Calculated properties

With PBE0@PBE, we obtain for a neutral O self-interstitial (O$_{i}$) in rutile SnO$_2$ (24-atom cell) a computed maximum bandgap in the neighbourhood of the Fermi energy of 3.125 eV and a computed ε(lowest unoccupied) − ε(highest occupied) of 3.125 eV. In experiments on undoped SnO2 (rutile, P42/mnm), the band gap is 3.8 eV (powder, UV-vis-NIR diffuse reflectance).